Simulation summary

r2SCAN gives MnFeSn4 (I422) a log moment slope with log volume of 1.04 and a hydrostatic bulk modulus of 67.3 GPa.
r2SCAN gives Mg7Mn (P-6m2) a log moment slope with log volume of 0.29 and a hydrostatic bulk modulus of 42.1 GPa.
r2SCAN gives Ba8Ge2P (C2/m) a log moment slope with log volume of 0.97 and a hydrostatic bulk modulus of 15.4 GPa.
r2SCAN predicts that AlFe₃Ge (R-3m) has a log moment slope with log volume of 0.85 and a hydrostatic bulk modulus of 121 GPa.
r2SCAN gives Co₂Pd (P-3m1) a log moment slope with log volume of 0.38 and a hydrostatic bulk modulus of 204 GPa.
r2SCAN predicts that C₂Ti₃V (Imma) has a log moment slope with log volume of 9.95 and a hydrostatic bulk modulus of 198 GPa.
r2SCAN gives SnTi₃ (Cmcm) a log moment slope with log volume of 1.25 and a hydrostatic bulk modulus of 116 GPa.
r2SCAN gives Fe₅Ni₇ (C2/m) a log moment slope with log volume of 0.62 and a hydrostatic bulk modulus of 192 GPa.
r2SCAN predicts that Ag₂FePt₅ (I4/mmm) has a log moment slope with log volume of 0.25 and a hydrostatic bulk modulus of 198 GPa.
r2SCAN predicts that MgFe6Ga6 (Immm) has a log moment slope with log volume of 0.93 and a hydrostatic bulk modulus of 117 GPa.
r2SCAN predicts that Ag₆F₁₂Rh (R-3) has a log moment slope with log volume of -0.02 and a hydrostatic bulk modulus of 64.8 GPa.
r2SCAN gives CoGa₄NiY₂ (Amm2) a log moment slope with log volume of 14.3 and a hydrostatic bulk modulus of 93.7 GPa.
r2SCAN+U predicts that FMgMn₅O₉ (P1) has a log moment slope with log volume of 0.10 and a hydrostatic bulk modulus of 59.1 GPa.
r2SCAN predicts that Zr3VFe4 (P4/mmm) has a log moment slope with log volume of 2.44 and a hydrostatic bulk modulus of 104 GPa.
r2SCAN predicts that AlCr₄S₈Zn (F-43m) has a log moment slope with log volume of 0.49 and a hydrostatic bulk modulus of 93.1 GPa.
r2SCAN gives CoGaMg₂ (P6₃/mmc) a log moment slope with log volume of 2.06 and a hydrostatic bulk modulus of 66.4 GPa.
r2SCAN predicts that Eu₂P₃Zn₂ (C2/m) has a log moment slope with log volume of 0.02 and a hydrostatic bulk modulus of 66.1 GPa.
r2SCAN predicts that VCr2Ru (F-43m) has a log moment slope with log volume of 2.12 and a hydrostatic bulk modulus of 163 GPa.
r2SCAN gives Ir₃MnRh (Cm) a log moment slope with log volume of 1.07 and a hydrostatic bulk modulus of 278 GPa.
In the lab, LaNiO3 (R-3c) shows a bulk modulus of 188 GPa (powder, room-temperature measurement). r2SCAN+U gives LaNiO₃ (P4/mbm) a log moment slope with log volume of 1.36 and a hydrostatic bulk modulus of 178 GPa.
r2SCAN gives Cr₅MnTa₆ (Immm) a log moment slope with log volume of 3.40 and a hydrostatic bulk modulus of 211 GPa.
r2SCAN gives HfTiZnGa (I-4m2) a log moment slope with log volume of 2.44 and a hydrostatic bulk modulus of 118 GPa.
r2SCAN predicts that B₃F₁₂Sr (P6₃/m) has a log moment slope with log volume of 0.04 and a hydrostatic bulk modulus of 10.2 GPa.
r2SCAN predicts that FePd2Au (P4/mmm) has a log moment slope with log volume of 0.20 and a hydrostatic bulk modulus of 175 GPa.
r2SCAN predicts that Nb₃Ta₄Ti (Pmmm) has a log moment slope with log volume of 17.3 and a hydrostatic bulk modulus of 175 GPa.
r2SCAN gives CeCuSn (P6₃mc) a log moment slope with log volume of 0.11 and a hydrostatic bulk modulus of 62.8 GPa.
r2SCAN predicts that Co₃Ir₃Ni₂ (C2/m) has a log moment slope with log volume of 1.95 and a hydrostatic bulk modulus of 222 GPa.
r2SCAN predicts that YCoSb2 (P4/nmm) has a log moment slope with log volume of 1.26 and a hydrostatic bulk modulus of 76.7 GPa.
r2SCAN predicts that CoFe₂Se₄ (C2/m) has a log moment slope with log volume of 0.22.
r2SCAN gives Co₂Mg₃Mn (Fd-3m) a log moment slope with log volume of 1.33 and a hydrostatic bulk modulus of 57.8 GPa.
r2SCAN+rVV10 predicts that Bi₂CoY₆ (Imm2) has a log moment slope with log volume of 1.04 and a hydrostatic bulk modulus of 58.7 GPa.
r2SCAN+rVV10 gives La₆RuSb₂ (P-62m) a log moment slope with log volume of 2.22 and a hydrostatic bulk modulus of 50.3 GPa.